Calculated properties

Experimentally, GeO2 (P42/mnm) has a band gap of 4.68 eV (rutile, 10 K, optical absorption). tetragonal germanium dioxide was studied in GW (G₀W₀@PBE), where its calculated smallest direct gap equals 3.263 eV.
Within mTASK, sulfur (P3₂21) (+1.5% uniaxial strain along [0001], other dimensions held) is found to have a calculated smallest direct gap of 3.370 eV.
Within TPSS, SrMg₃PbN₄ (Cm) (-3% uniaxial strain along [001]) is found to have a calculated smallest direct gap of 0.447 eV.
Within r2SCAN, Ag₃Zn₂F₇ (I4/mmm) (at 4 GPa) is found to have a calculated smallest direct gap of 2.015 eV.